First-principles data

| Crystal | Space group | Case | Theory | Remark | Result | observed |
|---|---|---|---|---|---|---|
| cotunnite-type BaBrCl | - | - | HSE06 | - | calculated E<sub>g</sub> (direct) 5.61 eV | - |
| Pb<sub>2</sub>Pt | I4/mcm | (110)-oriented surface | r²SCAN+rVV10 | - | work function φ 3.96 eV | - |
| Li-doped ZnO (10^18.3 cm⁻³) grown at 1300 °C with an anion share of 1 | - | - | HSE (33% exact exchange) with charged-cell correction | - | thermal ionisation energy of the acceptor 0.499 eV | - |
| GaP–GaAs alloy (25% GaAs) doped with Be to 10^17.25 cm⁻³, grown at 600 °C, anion share 0.7 and a hydrogen partial pressure of 10^−1 bar, with a post-growth anneal at 475 °C | - | - | VASP (PBEsol with hybrid band edges) | in holes, at the solubility limit | log₁₀ of the upper limit on doping in cm⁻³ 18.33 | - |
| H<sub>3</sub>C–Si(O)(O)–S–Si(O)–OH dimer under +0.5% strain | - | - | VASP (PBE, initial state) | - | ΔE<sub>B</sub>(O 1s) -0.58 eV; shift in 2p binding energy of the Si atom on the right 0.61 eV | - |
| CsLiZn2Sb2 | P-3m1 | - | r²SCAN | - | crystal density 5.14 g/cm^3; decomposition energy ΔE<sub>d</sub> (compound minus competing phases) 13 meV atom⁻¹; cohesive energy 2.19 eV per atom | - |
| Li<sub>2</sub>CsCl<sub>3</sub> | I4/mmm | - | r²SCAN+rVV10 | - | calculated electronic band gap 6.19 eV | - |
| Sn<sub>2</sub>CuIrTi<sub>2</sub> | I-42d | (213)-oriented surface | r²SCAN | may be polar | surface formation energy 1.90 J/m² | - |
| Sn<sub>2</sub>Sc | I4<sub>1</sub>/amd | - | r²SCAN | - | volume 23.8 A^3/atom | - |
| RbNbB2O6 | P-1 | - | r²SCAN | - | crystal density 3.51 g/cm^3; decomposition energy ΔE<sub>d</sub> (compound minus competing phases) 43 meV atom⁻¹; cohesive energy 6.32 eV per atom | - |
| Pd<sub>2</sub>Sr<sub>3</sub>As<sub>2</sub> | Imm2 | - | r²SCAN | - | ΔE<sub>f</sub> -1.04 eV per atom | - |
| KHS | I4/m | - | HSE06 | - | calculated E<sub>g</sub> (direct) 4.55 eV | - |
| InPtLa<sub>2</sub> | Fm-3m | - | PBE | - | net spin moment 0.00 μB per atom | - |
| SnS | P213 | interstitial H | r²SCAN, against HSE06's band edges | - | depth of the donor charge transition level from the CBM 0.98 eV; acceptor level of interstitial hydrogen above the valence-band maximum 1.25 eV; deepest defect transition level, from the nearer of the VBM and CBM 0.98 eV | - |
| Ag<sub>3</sub>PS<sub>4</sub> | Pmn2<sub>1</sub> | - | HSE06 | - | calculated electronic band gap 2.33 eV | band gap = 2.43 eV (powder, diffuse reflectance) |
| Ni<sub>4</sub>Mn<sub>3</sub>Sb<sub>3</sub> | I-4m2 | - | r²SCAN | - | largest local moment 3.96 μ_B; saturation magnetization 0.92 T; absolute spin polarisation at the Fermi level 3 %; energy advantage of parallel spin alignment over the best alternative arrangement 87 meV per magnetic atom | - |
| Sn<sub>2</sub>GaNb<sub>5</sub> | I4/mcm | - | r²SCAN | - | crystal density 8.73 g/cm^3; decomposition energy ΔE<sub>d</sub> (compound minus competing phases) -20 meV atom⁻¹; cohesive energy 5.50 eV per atom; electronic density of states at the Fermi level N(E<sub>F</sub>) 0.55 per eV per atom | - |
| In<sub>3</sub>LuBa<sub>2</sub>O<sub>8</sub> | Pmc2<sub>1</sub> | - | HSE06 | - | calculated E<sub>g</sub> (direct) 3.77 eV | - |
| ZnTlCl<sub>3</sub> | Pnma | - | r²SCAN+rVV10 | - | crystal density 5.18 g/cm^3; decomposition energy ΔE<sub>d</sub> (compound minus competing phases) 19 meV atom⁻¹; cohesive energy 2.94 eV per atom | - |
| cubic-phase AlN containing 10^15.7 magnesium atoms/cm³ and 10^19 indium atoms/cm³, grown in 10^0 bar of hydrogen at 900 °C (anion share 1) and subsequently heat-treated at 600 °C | - | - | VASP (PBEsol with hybrid band edges) | hydrogen from H2 or its compound with the anion, whichever gives it the lower chemical potential | thermal ionisation energy of the acceptor 0.444 eV | - |
| tetragonal Pb<sub>2</sub>CsCl<sub>5</sub> | I4/mcm | - | r²SCAN with spin-orbit coupling | - | VB-edge spin splitting Δ<sub>v</sub> from r2SCAN 0.000 meV; Rashba parameter at the VBM (r2SCAN) 0.00 eV Å; CBM spin splitting (r2SCAN) 0.000 meV; α<sub>R</sub> (CBM, r2SCAN) 0.00 eV Å; r2SCAN VBM valley splitting 0.000 meV | - |
| O center in Al<sub>39</sub>Ga<sub>8</sub>In<sub>1</sub>N<sub>48</sub> | - | - | HSE (32% exact exchange) | - | energy relative to the unstrained binaries 16 meV per cation | - |
| Bi<sub>3</sub>YO<sub>4</sub>Cl<sub>4</sub> | Pmm2 | - | HSE06 | - | calculated E<sub>g</sub> (direct) 3.80 eV | - |
| Zn<sub>2</sub>Pr<sub>4</sub>P<sub>2</sub>O<sub>5</sub> | Cmce | - | HSE06 | 4f levels left out | calculated electronic band gap 1.64 eV | - |
| Ti<sub>3</sub>Ge<sub>3</sub>Sb<sub>2</sub>S | Cmme | (001)-oriented surface | r²SCAN | - | work function φ 5.01 eV | - |
| AlB | P-3m1 | - | r²SCAN | - | net spin moment 0.00 μB per atom | - |
| WC on a 1.4 nm/0.4 nm HfO<sub>2</sub>/SiO<sub>2</sub> gate dielectric (3 N in the O plane) | - | - | drift-diffusion with the PBEsol barrier (HSE06 oxide band edges) | - | V<sub>th</sub> 0.149 V; Q<sub>ch</sub>/q 12.7 10¹²/cm² | - |
| 3R-CuLaO<sub>2</sub> | - | - | r²SCAN | - | crystal density 5.38 g/cm^3; decomposition energy ΔE<sub>d</sub> (compound minus competing phases) 19 meV atom⁻¹; cohesive energy 5.87 eV per atom | - |
| half-Heusler AlLiSi | - | - | r²SCAN+rVV10 | - | crystal density 2.00 g/cm^3; decomposition energy ΔE<sub>d</sub> (compound minus competing phases) -96 meV atom⁻¹; cohesive energy 3.64 eV per atom | - |
| SiC: 4H-SiC with 2 C, 1 F and 1 N added, in charge state +1, structure abe9fe | - | - | Our DFT code (PBEsol) | - | energy relative to the initial configuration -5.75 eV | - |
| cubic antiperovskite SnCa<sub>3</sub>O | - | - | r²SCAN | - | ΔE<sub>f</sub> -1.81 eV per atom | - |
| α-alane (AlH<sub>3</sub>) | - | - | HSE06 | - | calculated electronic band gap 3.46 eV | optical gap = 3.72 eV (powder, UV-vis diffuse reflectance absorption edge) |